DFT results

β-MoSi2 (P6222), -1.5% uniaxial strain along [0001] by HSE06 hybrid DFT -> atomic volume 13.1 A^3/atom; vs experiment: unstrained MoSi2 (I4/mmm): volume = 13.42 Å³/atom (diffraction)
NbSnS2Se2 (R3m, #160), at 3 GPa by r2SCAN+rVV10 -> atomic volume 21.0 A^3/atom
ordered Ga0.8Al0.2As0.4Sb0.6 (Imm2, #44) by HSE06 hybrid DFT -> atomic volume 26.4 A^3/atom
TaNbW2Co8 (P3m1), -1.5% uniaxial strain along [1-100] by PET-OMat-S (machine-learned potential) -> atomic volume 12.3 A^3/atom
Al5BNP3As2 (Pm) by DFT (PBEsol) -> atomic volume 17.6 A^3/atom
C8H10N2O3 (Cc, #9), at 8 GPa by r2SCAN+D3(BJ) -> atomic volume 7.0 A^3/atom; vs experiment: C8H10N2O3 (Cc) at ambient pressure: volume = 10.17 Å³/atom (223 K, diffraction)
FeZn2Al6 (P-62m, #189), (0001) in-plane biaxial strain of +0.5% by r2SCAN meta-GGA -> atomic volume 14.6 A^3/atom
SnGe3STeSe2 (Pm), Pm order with 46% unlike pairs by DFT (PBEsol) -> atomic volume 23.4 A^3/atom
Zr2Fe2Cu (C2/c, #15) by DFT (PBEsol) -> atomic volume 15.0 A^3/atom
delta-tungsten carbide, (11-20) in-plane biaxial strain of +0.75% by DFT (PBEsol) -> atomic volume 10.4 A^3/atom; vs experiment: unstrained WC (P-6m2): volume = 10.38 Å³/atom (diffraction)
Rb2Ge3Te5 (C2/m, #12) by PET-MAD-S 1.6 (machine-learned potential) -> atomic volume 36.4 A^3/atom
CaCePd2As2 (Pmma), -0.8% uniaxial strain along [001] by DFT (PBEsol) -> atomic volume 20.2 A^3/atom
Ti4RuFe3 (I4/mmm, #139), I4/mmm ordered phase, 50% dissimilar pairs by r2SCAN meta-GGA -> atomic volume 13.2 A^3/atom
WNi2 (I4/mmm, #139) by HSE06 hybrid DFT -> atomic volume 12.1 A^3/atom
rock-salt lead(II) selenide (Fm-3m, #225), at 2 GPa by PET-OMAD-S (machine-learned potential) -> atomic volume 27.4 A^3/atom; vs experiment: PbSe (Fm-3m) at ambient pressure: volume = 28.45 Å³/atom (120 K, diffraction)
CGe2Si5 (Pmm2, #25) by r2SCAN meta-GGA -> atomic volume 17.8 A^3/atom
ordered Ga2S2Se0.5Te0.5 (C2/m, #12) by DFT (PBEsol) -> atomic volume 19.1 A^3/atom
C5H11NO2 (P21/c), at 4 GPa by rVV10 -> atomic volume 6.9 A^3/atom; vs experiment: C5H11NO2 (P21/c) at ambient pressure: volume = 8.79 Å³/atom (100 K, diffraction)
Heusler FeCo2Ge (Fm-3m, #225) by DFT-LDA -> atomic volume 10.9 A^3/atom
PbRhO3 (P63/mmc) by r2SCAN meta-GGA -> atomic volume 13.4 A^3/atom
SbOI3 (C2/m, #12) by r2SCAN+D3(BJ) -> atomic volume 31.5 A^3/atom
Al3Ga3S6TeSe2 (Cm), +3% biaxial strain in the (001) plane by PET-OMAD-S (machine-learned potential) -> atomic volume 23.8 A^3/atom
Pd2Si (palladium silicide) (Fm-3m, #225) by vdW-DF3-opt1 -> atomic volume 15.3 A^3/atom; vs experiment: Pd2Si (P-62m): volume = 13.94 Å³/atom (diffraction)
Zr6SiGe5 (C2, #5) by SevenNet-l3i5 (machine-learned potential) -> atomic volume 19.0 A^3/atom